Calculated properties

Within r²SCAN, hexagonal ZrTiCSe [No. 187] is found to have an energy of formation of -1.31 eV/atom.

cubic Hf2AgGa [No. 225] was studied in rMS-RPBEl, where its energy of formation equals -0.23 eV/atom.

Within AM05, orthorhombic Zr2TaRu6Al3 [No. 65] (remark: doubtful: it includes the strain energy of another functional's geometry) is found to have an energy of formation of -0.62 eV/atom.

TaNbCN [P63mc] was studied in MACE-MPA-0 (machine-learned potential), where its energy of formation equals -0.83 eV/atom.

K2H2Se [C2/c] was studied in r²SCAN, where its energy of formation equals -0.78 eV/atom.

monoclinic Ti4Ga3Si5 [No. 8] was studied in PBEsol, where its energy of formation equals -0.57 eV/atom.

Within SevenNet-0 (machine-learned potential), hexagonal TaHfVN3 [No. 174] is found to have an energy of formation of -1.03 eV/atom.

TlSe-type InGaSe2 was studied in PBEsol, where its energy of formation equals -0.47 eV/atom.

Within optB88-vdW, orthorhombic Lu2InGaN4 [No. 38] is found to have an energy of formation of -1.15 eV/atom.

AlGa2PAs2 [I-4m2] was studied in HSE06 (remark: doubtful: it includes the strain energy of another functional's geometry), where its energy of formation equals -0.53 eV/atom.

tetragonal SiSe2 [No. 122] was studied in LAK (remark: doubtful: it includes the strain energy of another functional's geometry), where its energy of formation equals -0.45 eV/atom. Measurements on SiSe2 (Ibam) find a formation enthalpy of -180 kJ/mol (298 K, thermochemical tables).

RhPtZnIn [Pmmm] was studied in PBEsol, where its energy of formation equals -0.46 eV/atom.

Within TM, tetragonal Cd4SnS5 [No. 139] is found to have an energy of formation of -0.58 eV/atom.

trigonal In3Ga2AlSb6 [No. 156] was studied in PET-MAD-S 1.6 (machine-learned potential), where its energy of formation equals -0.21 eV/atom.

orthorhombic Lu2S2Te [No. 71] was studied in revTPSS (remark: doubtful: it includes the strain energy of another functional's geometry), where its energy of formation equals -1.96 eV/atom.

Within r²SCAN, monoclinic Cu2AgC3N3S3 [No. 8] is found to have an energy of formation of 0.13 eV/atom.